Computed values

formula & space group & system & functional & volume [Å³ per atom] & experimental value \\
\hline
TiW3 & C2/m & +2% uniaxial strain along [010] & PET-OMat-S (machine-learned potential) & 16.2 & - \\
Ca2NiB6O12 & R-3 & - & PBE+U & 10.4 & - \\
Ir$_{2}$AgCuAl$_{12}$ & P3m1 & - & DFT (PBEsol) & 16.1 & - \\
BN & Fmm2 & -2.4% equibiaxial strain in (010) & rev-vdW-DF2 & 8.5 & unstrained BN (F-43m): volume = 5.91 Å³/atom (diffraction) \\
GaAlP$_{2}$ & P$\bar{4}$m2 & - & PET-OMAD-S (machine-learned potential) & 20.3 & - \\
ThCN & C2/m & +1% equibiaxial strain in (100) & SevenNet-l3i5 (machine-learned potential) & 17.2 & - \\
GeSi2 & I-4m2 & -1% biaxial strain in the (001) plane & MACE-MPA-0 (machine-learned potential) & 21.1 & - \\
Nb$_{2}$MnFe$_{3}$Si$_{3}$ & Ima2 & - & DFT (PBE) & 13.2 & - \\
Nb$_{2}$Sn$_{2}$S$_{3}$Se$_{5}$ & P3m1 & - & PBE+D3(BJ) & 21.6 & - \\
Sr2ZrRuO6 & P4/mbm & +1% uniaxial strain along [110] & DFT-LDA & 12.4 & - \\
Hg$_{2}$SSe & P3m1 & - & DFT-LDA & 26.4 & - \\
TiSnSe$_{4}$ & P3m1 & -1% equibiaxial strain in (0001) & PBE+D3(BJ) & 23.2 & - \\
Ta2NbCo9 & P-3m1 & +3% uniaxial strain along [11-20] & PET-OMat-S (machine-learned potential) & 12.2 & - \\
simple cubic Ge & - & - & DFT (PBE) & 19.9 & Ge (Fd-3m): volume = 22.64 Å³/atom (298 K, diffraction) \\
PbC & R$\bar{3}$m & - & DFT (PBEsol) & 20.8 & - \\
PbCdSSe & Pmm2 & - & PET-OMat-S (machine-learned potential) & 27.7 & - \\
In$_{3}$AsSb$_{2}$ & Imm2 & uniaxial strain ε = -1.5% along [100] & MACE-MPA-0 (machine-learned potential) & 33.7 & - \\
SnGe & Imm2 & - & r2SCAN meta-GGA & 28.8 & - \\
GeSi$_{4}$C$_{4}$Sn & R3m & - & DFT (PBE) & 13.3 & - \\
Ge$_{2}$Si$_{3}$ & Cm & - & DFT (PBEsol) & 21.0 & - \\
Al2 Lu1 O6 Y1 & Imm2 & - & r2SCAN meta-GGA & 10.0 & - \\
Zr$_{3}$TiO$_{8}$ & P4/mmm & - & rigid-ion Morse (force field) & 10.8 & - \\
MgSiAs2 & Pna21 & - & DFT (PBE) & 24.1 & - \\
Hf$_{3}$ZrC$_{3}$As & Pmmm & - & DFT (PBE) & 14.5 & - \\